Calculated properties

calcium nitride Ca2N (R-3m, no. 166), (11-20)-oriented surface, 5.4 Å thick film; PBE; E_vac − EF: 2.42 eV [experimental value: Ca2N (R-3m): work function = 3.5 eV (photoemission)]
FeCo2 intermetallic (P-3m1, no. 164); PBE; magnetic moment per atom: 1.96 μB/atom
β-ZrNCl, 2D form, 1-layer-thick film; HSE06; ionization potential: 7.34 eV
Zn4S3Se(11-20) surface (P3m1, no. 156), 5.7 Å thick film; LDA; ionization potential: 6.30 eV
hafnium carbide Hf6C5 (C2/m, no. 12), neutral H interstitial (H_i), supercell size: 33 atoms, chemical potential limit: C-rich; r2SCAN+SOC (remark: doubtful: it includes the strain energy of another functional's geometry); formation enthalpy: -0.69 eV
diamond cubic Si (Fd-3m); AM05; polycrystalline longitudinal sound velocity: 8.700 km/s; transverse sound velocity vt of the polycrystalline aggregate: 5.174 km/s; Debye temperature from elastic constants: 627.5 K [experimental value: longitudinal speed of sound = 9.1 km/s, transverse speed of sound = 5.41 km/s, Debye temperature = 658 K (diamond, below 4 K)]
scandium aluminum nitride Sc5AlN6 (C2/m, no. 12), (100)-oriented surface, 14.2 Å thick film; PW91; electron affinity χ: 2.97 eV
Bi2Sb4Te9 (C2/m, no. 12), 2D form, 1-layer-thick film; LDA; electron affinity χ: 4.29 eV
GaAl (R-3m), (10-10) surface, 5.0 Å film; PBE; E_vac − EF: 4.19 eV
gallium aluminum nitride Ga4AlN5 (I-4, no. 82), (100)-oriented surface, 3.5 Å thick film; PBE; electron affinity χ: 4.07 eV
rock-salt GaP; PBE; unit-cell edge length a: 5.162 Å; ρ: 4.862 g cm⁻³; mean NN distance: 2.581 Å; average distance d_avg from P to the 6 nearest atoms: 2.581 Å [experimental value: GaP (F-43m): density = 4.13 g/cm³ (theoretical density)]
GaAl6PAs6 (P1, no. 1), neutral vacancy on the Al sublattice (VAl) (site 2 of 6), vs. pure elements, 28 atoms/cell; PBEsol; formation enthalpy: 4.12 eV
Fe(001) surface (Fd-3m, no. 227), 4.4 Å thick film; PBE; E_surf: 2.59 J/m² [experimental value: Fe (δ, Im-3m): mean surface energy = 2.08 J/m² (solid at melting point)]
cobalt nickel silicide CoNiSi2 (Pmn21, no. 31), neutral Ni-on-Si antisite (NiSi) (site 1 of 2), biaxial ε∥ = -1.5%, (100) plane in the ordered lattice's basis, cell size 32 atoms, μi at pure-element values; PBEsol; formation enthalpy: 2.80 eV
silver iodide AgI (I-4m2, no. 119), neutral Li interstitial (Li_i), 32-atom simulation cell, +3% equibiaxial strain parallel to (001); PBE; maximum displacement of a host atom from its unrelaxed position: 2.761 Å
orthorhombic MgSiO3 perovskite(100) surface, 7.4 Å thick film; PBE; computed direct band gap: 3.442 eV [experimental value: bulk MgSiO3 (enstatite, Pbca): band gap = 8.8 eV (300 K, normal-incidence specular reflectance)]